Computed values

the learned potential PET-MAD, at its own relaxed structure and not DFT's predicts that Nb2CS (P-1) has a volume after relaxation with a machine learning potential of 15.17 Å3/atom, an E_f (MLIP energies, MLIP-relaxed geometries) of -0.697 eV per atom and a machine-learned force field energy above the hull of competing phases at MLFF-optimised geometries of 262 meV/atom.
r2SCAN meta-GGA gives Sc4Si3 (No. 162) a magnetic moment per atom of 0.00 μB/atom.
DFT (PBEsol) predicts that the (10-11) surface plane of TiMo6Mn (No. 166) has a surface energy of 3.01 J/m2.
r2SCAN meta-GGA predicts that Zr5O3 (No. 36) has a volume of 15.2 Å3/atom.
HSE06 hybrid DFT predicts that PtS (platinum(II) sulfide) (No. 167) has a volume of 22.6 Å3/atom. In the lab, PtS (P42/mmc) shows a volume of 18.36 Å³/atom (diffraction).
r2SCAN+rVV10 gives RhGa3P2 (P3m1) a density of 5.61 g/cc, a ΔE vs. competing phases of 73 meV/atom, a cohesive energy per atom of 4.19 eV per atom and a D(EF) of 0.08 per eV per atom.
r2SCAN+rVV10 predicts that ZrO(NO3)2 (zirconyl nitrate) (No. 163) has a density of 3.24 g/cc, a ΔE vs. competing phases of 206 meV/atom and a cohesive energy per atom of 4.66 eV per atom.
r2SCAN meta-GGA predicts that the (001) surface plane of TaWNi6 (No. 25) (spin polarization neglected) has a surface energy of 2.50 J/m2.
r2SCAN+rVV10 gives In2SiSe5 (No. 20) a density of 4.87 g/cc, a ΔE vs. competing phases of 20 meV/atom and a cohesive energy per atom of 3.54 eV per atom.
r2SCAN+rVV10 gives Si3S4 (No. 82) a magnetic moment per atom of 0.00 μB/atom.
r2SCAN+rVV10 gives NaAlVO4F (No. 15) a density of 3.37 g/cc, a ΔE vs. competing phases of -35 meV/atom and a cohesive energy per atom of 5.73 eV per atom.
r2SCAN+U predicts that CaMn6SiO12 (I41/acd) has a maximum magnetic moment on an individual atom of 3.43 Bohr magnetons, a saturation magnetic polarisation Js of 1.31 T and an energy by which FM order is favored over the best competing order of 19 meV per magnetic atom.
r2SCAN meta-GGA gives TiVN2 (I41/amd) a computed electronic band gap of 0.00 eV.
r2SCAN+rVV10 gives Sn2BiF (No. 11) a density of 7.14 g/cc, a ΔE vs. competing phases of 66 meV/atom, a cohesive energy per atom of 3.44 eV per atom and a D(EF) of 0.00 per eV per atom.
r2SCAN meta-GGA predicts that IrBiSb (No. 14) has a magnetic moment per atom of 0.00 μB/atom.
r2SCAN meta-GGA predicts that Ta2Ir5Si (No. 123) has a magnetic moment per atom of 0.00 μB/atom.
r2SCAN meta-GGA gives CoSn2Si2 (P-3m1) a magnetic moment per atom of 0.00 μB/atom.
r2SCAN meta-GGA predicts that Na2MnCr2Se6 (No. 12) (remark: the magnetic order is undecided) has a magnetic moment per atom of 0.82 μB/atom.
r2SCAN+U predicts that Li7Mn9Rh7O32 (No. 8) has a formation enthalpy of -1.75 eV per atom.
r2SCAN meta-GGA gives Ba2MoSnAs4 (No. 132) a formation enthalpy of -0.61 eV per atom.
r2SCAN meta-GGA predicts that CuZn2O3 (No. 115) has a volume of 11.5 Å3/atom.
r2SCAN+rVV10 predicts that CoGa2Se3 (No. 2) has a density of 5.24 g/cc, a ΔE vs. competing phases of 85 meV/atom, a cohesive energy per atom of 3.69 eV per atom and a D(EF) of 0.08 per eV per atom.
r2SCAN meta-GGA gives MgInO2 (R-3m) a magnetic moment per atom of 0.00 μB/atom.
r2SCAN+rVV10 gives CoGaTaS5 (No. 164) a density of 5.31 g/cc, a ΔE vs. competing phases of 97 meV/atom, a cohesive energy per atom of 4.75 eV per atom and a D(EF) of 0.54 per eV per atom.